Simulation summary

MN12-SX gives tetragonal BeZnGe2As4 (space group I-4) (uniaxially strained by +1% along [110], zero transverse strain) a calculated minimum direct band gap of 1.148 eV.

mBJ predicts that monoclinic K2YBiTe4 (space group P2/m) has a calculated minimum direct band gap of 2.083 eV.

GW (G0W0 from HSE06) predicts that tetragonal AgHg2AlSe4 (space group I-42m) has a calculated minimum direct band gap of 1.151 eV.

DD-r2SCANH predicts that SrPbF6 (space group Fm-3m) has a calculated minimum direct band gap of 10.46 eV.

DFT-HSE06 predicts that monoclinic Cd2Zn3Se3TeS (space group Cm) (in the Mg2Zn3Se3TeS lattice) has a calculated minimum direct band gap of 1.536 eV.

AM05 predicts that rhombohedral Ga2O3 (space group R3m) has a calculated minimum direct band gap of 2.017 eV. In experiments on Ga2O3 (β, C2/m), the smallest direct gap is 4.9 eV (ARPES).

WC predicts that SnSSe (space group I41md) (+1.5% uniaxial strain along [110], other dimensions held) has a calculated minimum direct band gap of 0.745 eV.

DFT-HSE06 predicts that tetragonal Mg2AgAlSe4 (space group I-42m) (biaxially strained by +1.6% in the (001) plane) has a calculated minimum direct band gap of 2.858 eV, an E_strain of 1.952 meV/atom and an average in-plane normal stress (+ tensile, − compressive) of 0.763 GPa.

DFT-HSE06 predicts that cubic MgTiF6 (space group Fm-3m) (in the MgZrF6 lattice) has a calculated minimum direct band gap of 6.584 eV.

DFT-HSE06 predicts that orthorhombic LuTaN2O (space group Ima2) has a calculated minimum direct band gap of 2.489 eV.

evGW@r2SCAN predicts that rhombohedral BaSbO3 (space group R-3) (biaxially strained by -2.25% in the (11-20) plane) has a calculated minimum direct band gap of 3.154 eV. Experimentally, unstrained BaSbO3 (breathing-distorted cubic perovskite, Fm-3m) has a smallest direct gap of 2.54 eV (powder, 300 K, diffuse reflectance spectroscopy).

DFT-HSE06 predicts that rhombohedral Al4C3 (-3% [1-100] uniaxial strain) has a calculated minimum direct band gap of 2.816 eV.